DFT results

Heusler LiPd2Ge (Fm-3m, cubic)
functional: PBEsol
near-Fermi-level density of states (DOS, window half-width ≈ 0.4 eV): 0.459 states/eV per atom

B2 CoFe (Pm-3m), (110) surface, 11.9 Å film
functional: PBEsol
surface energy γ: 2.62 J/m2

TaNbC2 (P-6m2, hexagonal), (11-20) face, thickness t = 6.1 Å
functional: PBEsol
near-Fermi-level density of states (DOS, window half-width ≈ 0.2 eV): 0.447 states/eV per atom

Cs2Pt3S4 (Fmmm, orthorhombic)
functional: PBE0@PBE
calculated VBM–CBM gap: 3.41 eV

PbSbS2Br (C2/m, monoclinic), (100) face, thickness t = 6.8 Å
functional: PBE0@PBE
IP: 6.08 eV

SiSnO4 (Cmmm, orthorhombic)
functional: PBE
a: 6.506 Å
length of lattice vector b: 6.328 Å
c-axis lattice parameter: 2.979 Å
density: 5.708 g/cm^3
mean nearest-neighbor separation: 1.854 Å
mean interatomic distance between silicon and its 6 nearest neighbouring atoms: 1.846 Å

Ag2MgZn3 (Cmcm, orthorhombic)
functional: PBEsol
remark: doubtful: the cell and its end members may not have kept one structure
enthalpy of mixing ΔH_mix from the P63/mmc end members AgZn2 and AgMg2: -30.91 meV atom⁻¹

Zr2Ir (I4/mcm), (101) surface, 4.3 Å film
functional: LDA
workfunction: 3.31 eV

γ-brass Ir2Zn11, Ru_Ir, 1 in every 4 substituted
functional: PBEsol
remark: doubtful
near-Fermi-level density of states (DOS, window half-width ≈ 0.4 eV): 0.383 states/eV per atom

HfSSe (P3m1, trigonal), two-dimensional crystal, 2 ML
functional: HSE06@PBE
remark: doubtful
IP: 6.11 eV

Si3H (P-3m1, trigonal)
functional: PET-OMAD-S (machine-learned potential)
remark: doubtful: it includes the strain energy of another functional's geometry
ΔEf: 0.02 eV atom⁻¹

ZrTi4N5 (I4/m, tetragonal), (001) face, thickness t = 4.3 Å
functional: r2SCAN
surface energy γ: 1.48 J/m2

Sb4SeTe5 (C2/m, monoclinic), two-dimensional crystal, 2 ML
functional: LDA
calculated Eg (direct): 0.447 eV

RbCuBr3 (Pbcn, orthorhombic), (010) face, thickness t = 12.2 Å
functional: r2SCAN
remark: not the ground state
IP: 5.35 eV

CsCl-type MgY, La_Y, 1 in every 16 substituted
functional: r2SCAN
a: 3.820 Å
average distance from the impurity site to the 8 nearest atoms: 3.352 Å
atomic volume change ΔΩ/Ω0: 0.753 %

Ta3NbC4 (C2/m, monoclinic), (010) face, thickness t = 6.3 Å
functional: r2SCAN
workfunction: 4.11 eV

Mg2SnSiN4 (I-4), C substituting for N, 1 in 20
functional: BLYP
remark: doubtful: it includes the strain energy of another functional's geometry
substitution energy E_sub: 3.53 eV

Ga2AlN3 (P3m1, trigonal), (11-20) face, thickness t = 4.7 Å
functional: LDA
calculated Eg (direct): 1.463 eV
measured: Ga2AlN3 (alloy, P63mc): band gap = 4.09 eV (film, photoluminescence peak)

TiFeI6 (R3, rhombohedral)
functional: r²SCAN+rVV10
remark: doubtful
largest local magnetic moment (spin contribution): 3.714 μ_B

TaWSe4 (P-6m2, hexagonal), Te_Se (next to 3 Ta), 1 in every 16 substituted
functional: rev-vdW-DF2
a: 3.385 Å
c-axis lattice parameter: 13.16 Å
average distance from the impurity site to the 3 nearest atoms: 2.782 Å
atomic volume change ΔΩ/Ω0: 1.741 %

Ga2SeS (R3m, rhombohedral), two-dimensional crystal, 2 ML
functional: HSE06@PBE
remark: doubtful
E_vac − E_CBM: 3.97 eV

marcasite-type OsP2
functional: WC
calculated Eg (direct): 1.052 eV

SnC (P6_3mc, hexagonal), Va_C× (site 2 of 2), 32-atom supercell, Sn-rich conditions
functional: PBE
remark: doubtful
formation energy E_f: 1.85 eV

ScTaO4 (I-4m2, tetragonal)
functional: HSE06
calculated Eg (direct): 4.469 eV